Simulation summary

Calculations on Ga2 Mg1 Te4 (space group I$\bar{4}$, tetragonal) with DFT (PBEsol) (remark: without LO-TO splitting) yield a highest phonon wavenumber at q = 0 (without LO–TO splitting) of 255 cm⁻¹.

With HISS+SOC, we obtain for Ag1 Cu1 Se4 Si1 Zn1 (space group I$\bar{4}$, tetragonal) a computed minimum vertical band gap of 1.890 eV.

With DFT (LDA), we obtain for Nb4Pd (space group C2/m) an electronic DOS in a window of about ±0.2 eV centered on the Fermi energy of 0.893 states/eV per atom.

Calculations on Mo2 W1 (space group P4/mmm, tetragonal) (on the lattice of TaMo2) with hybrid DFT (HSE06) yield an electronic DOS in a window of about ±0.2 eV centered on the Fermi energy of 0.393 states/eV per atom.

With DFT (PBEsol), we obtain for Ag3 Au1 In2 Y6 (space group I4mm, tetragonal) an atomic volume of 23.7 Å³/atom.

With vdW-DF3-opt1, we obtain for H6 Li1 Na2 Rh1 (space group Fm$\bar{3}$m, cubic) a G$_{VRH}$ of 34.40 GPa, a polycrystalline Young's modulus (Hill) of 81.62 GPa, an elastic modulus C$_{11}$ of 83.61 GPa, an elastic modulus C$_{12}$ of 23.23 GPa, an elastic modulus C$_{44}$ of 37.53 GPa and a Poisson's ratio (Hill) of 0.186.

Calculations on O1 Zn1 (space group P6$_{3}$mc, hexagonal) with DFT (r2SCAN) (remark: doubtful: two programs disagree under PBEsol) yield a min. optical phonon freq. at Γ (imag. as negative) of 65.91 cm⁻¹.

Calculations on Al1 As2 Ga2 P1 (space group Imm2, orthorhombic) with MGGAC yield a hole conductivity effective mass (directional harmonic mean) of 0.290 mₑ.

Calculations on Au1 Ni1 Pd1 Sn2 (space group P3m1, trigonal) (-0.5% biaxial strain in the (10-10) plane) with hybrid DFT (HSE06) yield a min. optical phonon freq. at Γ (imag. as negative) of 60.41 cm⁻¹.

With hybrid DFT (HSE06), we obtain for ordered CdSiP$_{0.5}$Sb$_{0.5}$As (space group C2, monoclinic) a min. optical phonon freq. at Γ (imag. as negative) of 51.13 cm⁻¹.

With MACE-MPA-0+D3(BJ) (machine-learned potential), we obtain for inverse perovskite Sr$_{3}$SnO (+1.6% uniaxial strain along [001], other dimensions held) (remark: without LO-TO splitting) a highest phonon wavenumber at q = 0 (without LO–TO splitting) of 234 cm⁻¹.

With DFT (r2SCAN), we obtain for Cs2 Hg1 Se4 Si1 (space group I$\bar{4}$, tetragonal) an atomic volume of 34.0 Å³/atom.

With r2SCAN-L, we obtain for Mo3 Nb1 Ta2 (space group P4/mmm, tetragonal) a computed band-gap energy of 0.00 eV.

With mBEEF, we obtain for Al5 Co4 Ta1 (space group P4/mmm, tetragonal) an electronic DOS in a window of about ±0.2 eV centered on the Fermi energy of 0.418 states/eV per atom.

With DFT (PBEsol), we obtain for Hf2 Nb2 Zn1 (space group I4/mmm, tetragonal) a basal-plane resistivity scaling figure of merit (ρ$_{0λ}$) of 6.018 10⁻¹⁶ Ω m², a (ρλ)_c of 20.48 10⁻¹⁶ Ω m², a Poisson's ratio (Hill) of 0.328, a longitudinal sound velocity v$_{l}$ (polycrystalline) of 4.306 km s⁻¹, a transverse wave speed c$_{T}$ in a polycrystalline solid of 2.177 km s⁻¹ and a Θ$_{D}$ (elastic) of 275.9 K.

Calculations on ordered Sc$_{0.75}$In$_{0.125}$Al$_{0.125}$N (space group R3m, rhombohedral) with RS-DDH yield a computed minimum vertical band gap of 2.064 eV.

Calculations on Ca2 Sb2 Sr1 (space group P$\bar{3}$m1, trigonal) with DFT (LDA) yield a Θ$_{D}$ (elastic) of 215.6 K.

With DFT (PBEsol), we obtain for ordered CuIn$_{0.5}$Ga$_{0.5}$Te$_{2}$ (space group I$\bar{4}$, tetragonal) (+0.75% biaxial strain in the (110) plane) (remark: without LO-TO splitting) a highest phonon wavenumber at q = 0 (without LO–TO splitting) of 193 cm⁻¹.

With DFT (r2SCAN), we obtain for La1 O2 (space group P$\bar{1}$, triclinic) an electronic DOS in a window of about ±0.2 eV centered on the Fermi energy of 0.774 states/eV per atom.

Calculations on Ag2 Al1 Ba1 S4 (space group I222, orthorhombic) with hybrid DFT (HSE06) yield a formation energy from the elements of -1.04 eV per atom.

When unstrained BaO2 (I4/mmm) is measured, the volume is 16.33 Å³/atom (diffraction). With DFT (r2SCAN), we obtain for tetragonal BaO$_{2}$ (-2% uniaxial strain along [100]) an atomic volume of 16.5 Å³/atom.

Calculations on Mg1 Sn5 (space group P$\bar{6}$2m, hexagonal) (+1.5% uniaxial strain along [0001]) with optB88-vdW (remark: doubtful) yield a ΔE vs. the undeformed cell of 1.048 meV atom⁻¹.

With DFT (r2SCAN), we obtain for ordered Bi$_{2}$AsSe$_{0.5}$S$_{1.5}$ (space group Cm, monoclinic) a computed band-gap energy of 0.42 eV.

With hybrid DFT (HSE06), we obtain for ScTaO4 (space group I41md) a computed band-gap energy of 4.84 eV.

Calculations on La3InO (space group P4/mmm) with DFT (PBEsol) yield an elastic modulus C$_{33}$ of 97.25 GPa, an elastic modulus C$_{44}$ of 40.30 GPa, a direction-averaged Drude plasma frequency of 4.444 eV, a Drude plasma frequency for light polarized in the basal plane of 4.855 eV, a Drude plasma frequency for light polarized along c of 3.480 eV and a ⟨ρλ⟩ (orientational average) of 12.82 10⁻¹⁶ Ω m².

Calculations on ordered Sc$_{0.75}$In$_{0.25}$N (space group Pmmm, orthorhombic) (+1.2% biaxial strain in the (010) plane) with DFT (r2SCAN) yield a ΔE vs. the undeformed cell of 3.841 meV atom⁻¹ and a ⟨σ$_{∥}$⟩ (tension positive) of 4.475 GPa.

Calculations on InSnSb2 (space group R-3m) with PET-OMat-S (machine-learned potential) yield a min. optical phonon freq. at Γ (imag. as negative) of 78.15 cm⁻¹.

With hybrid DFT (HSE06), we obtain for Rb1 S1 Te1 Y1 (space group R3m, rhombohedral) a min. optical phonon freq. at Γ (imag. as negative) of 67.06 cm⁻¹.

Calculations on Al2 Cu1 Rh2 (space group P3m1, trigonal) with DFT (PBEsol) yield a resistivity ρ at 300 K of 23.2 μΩ-cm.

Calculations on Zn4CdS3Te2 (space group P1) with DFT (r2SCAN) yield a hole conductivity effective mass (directional harmonic mean) of 0.354 mₑ, a highest Gamma-point phonon wavenumber of the calculated cell of 302.3 cm⁻¹ and a mixing enthalpy with respect to C2 Zn$_{5}$S$_{3}$Te$_{2}$ and C2 Cd$_{5}$S$_{3}$Te$_{2}$ of 7.944 meV atom⁻¹.

Calculations on Ti2RhCuAl2 (space group P-6m2) with DFT (r2SCAN) yield a (ρλ)_c of 5.329 10⁻¹⁶ Ω m².

With r2SCAN+D3(BJ)-ATM, we obtain for K2 Mg1 S4 Sn1 (space group I$\bar{4}$2m, tetragonal) (on the lattice of K2MgGeS4) (remark: without LO-TO splitting) a highest phonon wavenumber at q = 0 (without LO–TO splitting) of 397 cm⁻¹.